hybrid DFT (HSE06) gives LiMnS2 (space group Pnnm) a computed smallest direct gap of 1.92 eV. DFT (r2SCAN) gives KPbO(BO3) (space group Pnma) a computed smallest direct gap of 1.71 eV. hybrid DFT (HSE06) predicts that NaIrTe2 (space group R-3m) has a computed smallest direct gap of 1.60 eV. hybrid DFT (HSE06) gives NaErS2 (space group R-3m) (remark: 4f levels left out) a computed smallest direct gap of 4.10 eV. hybrid DFT (HSE06) gives Na6Ge2O7 (space group C2/c) a computed smallest direct gap of 4.66 eV. hybrid DFT (HSE06) predicts that Sr2MnRuO6 (space group I4/m) has a computed smallest direct gap of 1.18 eV and a D_calc of 5.95 g/cm³. HSEsol predicts that K2SiAs2 (space group Ibam) has a computed smallest direct gap of 2.07 eV, a D_calc of 2.95 g/cm³ and an energy above the convex hull of competing phases of -96 meV per atom. DFT-PBE gives Na4VO4Cl (space group P4/nmm) a computed smallest direct gap of 3.51 eV. hybrid DFT (HSE06) predicts that MgNiBr6 (space group Pnn2) has a computed smallest direct gap of 1.29 eV. hybrid DFT (HSE06) gives Na2GeO3 (space group C2/m) a computed smallest direct gap of 5.24 eV. r2SCAN+U predicts that Ca4FeO5 (space group I4/mmm) has a computed smallest direct gap of 2.54 eV. hybrid DFT (HSE06) gives CdZnGeS4 (space group I-4) a computed smallest direct gap of 3.36 eV and a D_calc of 3.80 g/cm³. hybrid DFT (HSE06) predicts that MgAl4C4 (space group R-3m) has a computed smallest direct gap of 2.68 eV, a D_calc of 3.01 g/cm³ and an energy above the convex hull of competing phases of 229 meV per atom. hybrid DFT (HSE06) predicts that MgB2O4 (space group I-4) has a computed smallest direct gap of 8.90 eV and a D_calc of 3.16 g/cm³. hybrid DFT (HSE06) gives Lu4BiO4Br (space group Cmmm) a computed smallest direct gap of 1.81 eV. hybrid DFT (HSE06) predicts that SrO2 (space group I4/mmm) has a computed smallest direct gap of 4.59 eV and a D_calc of 4.74 g/cm³. Experimentally, it has a density of 4.7 g/cm³ (tetragonal). DFT (r2SCAN) gives Cs2SiF6 (space group Fm-3m) a computed smallest direct gap of 8.07 eV. r2SCAN+rVV10 predicts that CaMg2N2 (space group P-3m1) has a computed smallest direct gap of 2.78 eV. In experiments on CaMg2N2 (P-3m1), the band gap is 3.25 eV (powder, optical reflectance). hybrid DFT (HSE06) predicts that Li2Si2O5 (space group Ccc2) has a computed smallest direct gap of 7.24 eV. hybrid DFT (HSE06) gives Ag2HgI4 (space group P-42m) a computed smallest direct gap of 2.05 eV. In experiments on Ag2HgI4 (I-4), the band gap is 2.45 eV (nanostructure, diffuse reflectance). hybrid DFT (HSE06) predicts that NiI2Br2 (space group C2/m) has a computed smallest direct gap of 1.45 eV. hybrid DFT (HSE06) predicts that CuFeF6 (space group R-3) has a computed smallest direct gap of 3.28 eV and a D_calc of 3.84 g/cm³. hybrid DFT (HSE06) predicts that Cs3Bi2Br9 (space group R3m) has a computed smallest direct gap of 3.85 eV. In experiments on Cs3Bi2Br9 (P-3m1), the band gap is 2.5 eV. hybrid DFT (HSE06) predicts that Ra2MgTeO6 (space group P63mc) has a computed smallest direct gap of 4.38 eV.